[HSE06] AuGaTe2 in Ibam: computed minimum direct band gap = 0.34 eV
[HSE06] Li2GeO3 in C2/m: computed minimum direct band gap = 6.62 eV; vs lab value: Li2GeO3 (Cmc21): optical gap 6.0 eV
[HSE06] tetragonal TlCd2GaTe4 in I-42m: computed minimum direct band gap = 1.04 eV
[r²SCAN+U] CuMnO2 in C2/m: computed minimum direct band gap = 1.12 eV
[HSEsol] tetragonal Li3PSe4 in I-42m: computed minimum direct band gap = 2.98 eV, density ρ = 3.42 g/cm³, energy above the convex hull of competing phases = 25 meV atom⁻¹
[HSE06] BaAg2GeS4 in I-42m: computed minimum direct band gap = 2.09 eV
[HSE06] YMoBO6 in P21: computed minimum direct band gap = 4.91 eV
[HSE06] cubic Mg2RuH6 in Fm-3m: computed minimum direct band gap = 4.53 eV
[HSE06] tetragonal AgIn2AsTe2 in I-4m2: computed minimum direct band gap = 0.52 eV
[r²SCAN+U] orthorhombic Ba2CoInO5 in Imma: computed minimum direct band gap = 1.94 eV
[r²SCANh] monoclinic Ba2S2O7 in Pm: computed minimum direct band gap = 5.04 eV, density ρ = 4.40 g/cm³, energy above the convex hull of competing phases = 21 meV atom⁻¹
[r2SCAN] tetragonal RuSbO4 in I4_1md: computed minimum direct band gap = 0.85 eV